Computed values

- rutile SnO2 (P42/mnm), Te substituting for Sn, 1 in 8: DD-r2SCANH calculated widest band gap in the vicinity of the Fermi level 2.683 eV, calculated E_LUMO − E_HOMO 2.683 eV; vs experimental value: undoped SnO2 (P42/mnm): band gap 3.47 eV (298 K)
- AgNCO (P21/m), Ca_Ag, 1 in 8: DD-RSH-CAM calculated widest band gap in the vicinity of the Fermi level 2.335 eV, calculated E_LUMO − E_HOMO 2.050 eV, net μ_spin per cell 1 μ_B, maximum local spin moment 0.292 μ_B
- BaP2O4H4 (Ccce), neutral Vac_O, 44-atom cell: DD-RSH-CAM calculated widest band gap in the vicinity of the Fermi level 6.866 eV, calculated E_LUMO − E_HOMO 6.866 eV
- Ge5Si7 (P-4m2), Sn_Si (site 1 of 4), 1 in 28: r2SCAN calculated widest band gap in the vicinity of the Fermi level 0.547 eV, calculated E_LUMO − E_HOMO 0.547 eV
- MgScNO (P4/mmm): mBEEF calculated widest band gap in the vicinity of the Fermi level 1.418 eV, calculated E_LUMO − E_HOMO 1.418 eV
- nickel(II) oxide (NiO) (R-3m), As_O, 1 in 14: r2SCAN calculated widest band gap in the vicinity of the Fermi level 0.748 eV, calculated E_LUMO − E_HOMO 0.073 eV; vs experimental value: undoped NiO (R-3m): band gap 4.0 eV (powder, O K-edge x-ray emission and absorption)
- Mg3Cd3S2Te4 (P1), P substituting for S (next to 2 Cd and 2 Mg), 1 in 6: HSEsol calculated widest band gap in the vicinity of the Fermi level 1.009 eV, calculated E_LUMO − E_HOMO 0.628 eV, net μ_spin per cell 1 μ_B, maximum local spin moment 0.289 μ_B
- LN-type zinc metatitanate, Ta_Zn, 1 in 8: AM05 calculated widest band gap in the vicinity of the Fermi level 2.806 eV, calculated E_LUMO − E_HOMO 0.000 eV; vs experimental value: undoped ZnTiO3 (R-3): band gap 3.06 eV
- Cs2GeAs2 (Ibam), S_As, 1 in 12: DD-PBE0 calculated widest band gap in the vicinity of the Fermi level 1.063 eV, calculated E_LUMO − E_HOMO 1.063 eV, net μ_spin per cell 1 μ_B, maximum local spin moment 0.188 μ_B
- 2H-zinc(II) selenide: DD-r2SCANH calculated widest band gap in the vicinity of the Fermi level 2.900 eV, calculated E_LUMO − E_HOMO 2.900 eV; vs experimental value: band gap 2.8 eV (wurtzite, 0 K, direct)
- KCdBiCl6 (P312), neutral Cl_i, 27-atom cell: r2SCAN calculated widest band gap in the vicinity of the Fermi level 2.846 eV, calculated E_LUMO − E_HOMO 1.308 eV
- InGaTe2, sheet: HSE06 calculated widest band gap in the vicinity of the Fermi level 2.022 eV, calculated E_LUMO − E_HOMO 2.022 eV
- ordered Cd0.5Zn0.5S0.8Se0.2 (Cm), neutral Vac_S (site 4 of 8), 40-atom cell: r2SCAN+rVV10 calculated widest band gap in the vicinity of the Fermi level 1.812 eV, calculated E_LUMO − E_HOMO 1.812 eV
- aluminum arsenide (AlAs), neutral Vac_Al, 54-atom cell: HSEsol calculated widest band gap in the vicinity of the Fermi level 0.904 eV, maximum local spin moment 0.304 μ_B; vs experimental value: undoped AlAs (F-43m): band gap 2.15 eV (300 K)
- CdZn7S7Se (P3m1): HSE06 calculated widest band gap in the vicinity of the Fermi level 1.826 eV, calculated E_LUMO − E_HOMO 1.826 eV
- Ga5AlP5As (P3m1): r2SCAN+D3(BJ)-ATM calculated widest band gap in the vicinity of the Fermi level 1.440 eV, calculated E_LUMO − E_HOMO 1.440 eV
- K2PbSSe (P-1), Sb_Se, 1 in 6: HISS calculated widest band gap in the vicinity of the Fermi level 0.825 eV, calculated E_LUMO − E_HOMO 0.628 eV, net μ_spin per cell 1 μ_B, maximum local spin moment 0.411 μ_B
- RbKAuSb (P21/m), Ba_Rb, 1 in 8: r2SCAN calculated widest band gap in the vicinity of the Fermi level 1.125 eV, calculated E_LUMO − E_HOMO 0.000 eV
- ordered In0.75Ga0.25P0.75As0.25 (Amm2): HSE12s calculated widest band gap in the vicinity of the Fermi level 1.252 eV, calculated E_LUMO − E_HOMO 1.252 eV
- zircon-type gadolinium vanadate, W_V, 25% W: PBEsol calculated widest band gap in the vicinity of the Fermi level 2.965 eV, calculated E_LUMO − E_HOMO 0.000 eV
- Nb2Tl5S4Cl9 (Immm): optB88-vdW calculated widest band gap in the vicinity of the Fermi level 1.421 eV, calculated E_LUMO − E_HOMO 1.421 eV
- Ba2CaCr2O6 (I4/mmm), neutral O vacancy (next to 1 Cr), 44-atom cell: HISS calculated widest band gap in the vicinity of the Fermi level 1.641 eV, calculated E_LUMO − E_HOMO 0.139 eV, net μ_spin per cell 24 μ_B, maximum local spin moment 3.056 μ_B
- InAlN2 (P3m1), neutral Al-on-In antisite, 36-atom cell: HSE06 calculated widest band gap in the vicinity of the Fermi level 2.266 eV, calculated E_LUMO − E_HOMO 2.266 eV; vs experimental value: Al0.5In0.5N (alloy, wurtzite, P63mc): optical gap 2.56 eV (film, sputtered on sapphire, degenerate n-type 10^20-10^21 cm-3, Burstein-Moss shifted)
- HfTiO4 (Pnc2), Pd substituting for Ti, 1 in 4: GW (G0W0 from HSE06) calculated widest band gap in the vicinity of the Fermi level 3.540 eV, calculated E_LUMO − E_HOMO 3.540 eV; vs experimental value: HfTiO4 (orthorhombic, Pbcn): optical gap 3.42 eV (film, as deposited, indirect allowed transition, XPS Hf:Ti 0.48:0.52, optical absorption)